evGW0@PBEsol run on C2Cl4N3P in Cmcm, #63, at 2 GPa finished: computed band gap = 5.9 eV
LDA+U run on MgNbO6V in Cm, #8 finished: volume = 11 Å³ per atom
DFT-r2SCAN run on Ba2CN2Cl2 in C2/m finished: elastic Debye temperature = 211.8 K
DFT (LDA) run on TaFeSb in P63mc (remark: doubtful: the gap is so narrow that the bands may be crossed or inverted) finished: computed band gap = 0.0 eV; vs experiment: TaFeSb (F-43m): band gap 0.53 eV (room-temperature FTIR reflectance)
LAK run on MgNaSb in P4/nmm, #129, +2% uniaxial strain along [110], other dimensions held finished: electron effective mass = 0.40 electron masses
HSE06+D3 run on PtS3Se3Sn2 in P3m1, #156, -1% uniaxial strain along [1-100] finished: volume = 23 Å³ per atom
DFT-PBEsol run on Co2MnNiPt4 in P2/m, #10 finished: volume = 13 Å³ per atom
DFT (LDA) run on ClISn in Pnma, #62 finished: bulk modulus = 22 GPa